{"formula": "Sr4Au4As3P", "sg": "Imm2", "case": "-1.5% biaxial strain in the (001) plane, other dimensions held", "xc": "hybrid DFT (HSE06)", "calculated Eg (direct) [eV]": 0.756, "strain energy Es [meV atom⁻¹]": 3.211, "direction-averaged in-plane stress σip (positive for tension) [GPa]": -1.358}
{"formula": "barium bismuth oxide (BaBi2O4)", "sg": "C2/m", "case": "+2.4% biaxial strain in the (100) plane", "xc": "r²SCAN+D3(BJ)-ATM", "calculated Eg (direct) [eV]": 3.087}
{"formula": "beryllium zinc telluride (BeZn3Te4)", "sg": "I-42m", "xc": "DD-r²SCANH+SOC", "calculated Eg (direct) [eV]": 2.744}
{"formula": "cristobalite-type aluminum phosphate", "sg": "I-4", "case": "+2.25% uniaxial strain along [100]", "xc": "DFT (LDA)", "calculated Eg (direct) [eV]": 5.506}
{"formula": "Ba4Ge3O10", "sg": "I4/mmm", "xc": "DD-r²SCANH+SOC", "calculated Eg (direct) [eV]": 2.860}
{"formula": "SiGeO4", "sg": "P1", "case": "+0.5% biaxial strain in the (100) plane", "xc": "hybrid DFT (HSE06)", "calculated Eg (direct) [eV]": 6.440}
{"formula": "sodium lanthanum thallium telluride (NaLa2TlTe4)", "sg": "P2/m", "xc": "hybrid DFT (HSE06)", "calculated Eg (direct) [eV]": 1.912}
{"formula": "Si3GeO8", "sg": "R-3", "xc": "optB88-vdW", "calculated Eg (direct) [eV]": 2.169}
{"formula": "Na2LaO6I", "sg": "R-3", "case": "-2% biaxial strain in the (11-20) plane", "xc": "DD-PBE0", "calculated Eg (direct) [eV]": 6.100}
{"formula": "GaS", "sg": "R3m", "case": "+3% biaxial strain in the (0001) plane", "measured": "unstrained GaS (P63/mmc): smallest direct gap 2.92 eV (modulated reflectance at room temperature)", "xc": "r²SCAN0", "calculated Eg (direct) [eV]": 2.874}
{"formula": "rhombohedral perovskite potassium niobate", "case": "-1% biaxial strain in the (0001) plane", "xc": "hybrid DFT (HSE06)", "calculated Eg (direct) [eV]": 4.434}
{"formula": "SrAgI2Br", "sg": "C2", "xc": "hybrid DFT (HSE06)", "calculated Eg (direct) [eV]": 3.828, "hole effective mass mh* harmonically averaged over directions [m0]": 1.635, "Voigt–Reuss–Hill shear modulus [GPa]": 7.39, "E_Hill [GPa]": 19.73, "νH": 0.334, "polycrystalline longitudinal sound velocity [km s⁻¹]": 2.503}